* CuAsTe (space group No. 164): r2SCAN meta-GGA computed band-gap energy 0.00 eV
* Mg2BrI3 (space group No. 6), uniaxially strained by +3% along [010]: rVV10 computed band-gap energy 3.05 eV
* La2InGaO6 (space group No. 148): LAK computed band-gap energy 4.49 eV
* Sc2O3 (space group Pbcn), on the lattice of In2O3: r2SCAN meta-GGA computed band-gap energy 3.98 eV [experimental value: unstrained Sc2O3 (Ia-3): band gap 5.7 eV]
* B5Bi2As2Sb (space group No. 160), (0001) biaxial strain, ε = -1%: B1WC computed band-gap energy 1.07 eV
* Rb2PtBr6 (space group No. 225), cell parameters taken from Rb2PtCl6: SOGGA11 computed band-gap energy 1.71 eV
* MgZnSe2 (space group No. 156): HSE06 hybrid DFT computed band-gap energy 2.77 eV
* Zn2Cd3S2Te3 (space group No. 44): PBE0-1/3 computed band-gap energy 2.55 eV
* 3R β-CuCNS (space group R3m), -1% uniaxial strain along [11-20]: HSE06 hybrid DFT computed band-gap energy 3.40 eV [experimental value: unstrained CuCNS (beta, hexagonal (rhombohedral), R3m): band gap 3.6 eV (powder, UV-visible absorption)]
* HfRh2Cu (space group No. 123): HSE12 computed band-gap energy 0.00 eV
* V2O5 (space group No. 59), cell parameters taken from Ta2O5: DD-r²SCANH computed band-gap energy 2.32 eV [experimental value: unstrained V2O5 (Pmmn): band gap 2.1 eV]
* half-Heusler NbFeSb, (001) biaxial strain, ε = -1%: MGGAC computed band-gap energy 0.80 eV [experimental value: unstrained NbFeSb (F-43m): band gap 0.51 eV (at an unstated temperature, from high-temperature transport measurements)]
* Na2GaF5 (space group No. 123): AK13 computed band-gap energy 8.24 eV
* Cs2SeI4 (space group No. 139): optB88-vdW computed band-gap energy 1.34 eV
* SnPbZn2SeTe3 (space group No. 6), cell parameters taken from SnPbCd2SeTe3: r²SCAN50+SOC computed band-gap energy 2.53 eV
* Nb3Ag2 (space group No. 139): HSE06 hybrid DFT computed band-gap energy 0.00 eV